Q: What does SevenNet-l3i5 (machine-learned potential) give for ZrTiAs2 [P63mc]?
A: The softest optical mode frequency at q = 0 (negative if unstable) is 78.79 1/cm.

Task: estimate the DFT (PBEsol) result for Ti2NbC [C2/m].
Answer: isotropic Poisson ratio (VRH) 0.324, polycrystalline longitudinal sound velocity 6.391 km s⁻¹, vt (polycrystal) 3.264 km s⁻¹ and θD^el 453.0 K

Task: estimate the SG4 result for AuCuBr6 [R-3].
Answer: E_f -0.15 eV/atom

Task: estimate the DFT (LDA) result for La2AlPb [Amm2].
Answer: electronic density of states near the Fermi level (within about 0.2 eV) 1.035 states/eV per atom and mean carrier speed at the Fermi energy 2.329 10⁵ m/s

Task: estimate the DFT (PBEsol) result for Sc8LiMg3 [Cm].
Answer: mean atomic volume 22.8 Å^3/atom

Task: estimate the r²SCAN+rVV10 result for AlSiSe [R-3m].
Answer: E_f -0.57 eV/atom

Q: What does DFT (r2SCAN) give for RbK3Zn2As2H2 [Pm] (-1.2% uniaxial strain along [001])?
A: The total energy per atom referenced to zero strain is 0.272 meV atom⁻¹ and the stress along the uniaxial loading direction (positive for tension) is -0.273 GPa.

Q: What does DFT (r2SCAN) give for HgZnS2 [Pmc21]?
A: The harmonic average of the effective mass of holes over crystal directions is 0.308 m₀.

Task: estimate the hybrid DFT (HSE06) result for plumbic oxide (PbO2) [C2/m] (at 3 GPa).
Answer: mean atomic volume 14.0 Å^3/atom
In experiments on PbO2 (P42/mnm) at ambient pressure, the volume is 13.88 Å³/atom (diffraction).

Task: estimate the rSCAN result for In2AlGa3P4Sb2 [Cm].
Answer: electronic density of states near the Fermi level (within about 0.4 eV) 0.046 states/eV per atom

Q: What does DFT (PBEsol) give for CrAlF6 [R-3]?
A: The E_f is -3.07 eV/atom.

Task: estimate the hybrid DFT (HSE06) result for BaPt3 [R-3m] (-3% uniaxial strain along [11-20]).
Answer: theoretical Eg 0.00 eV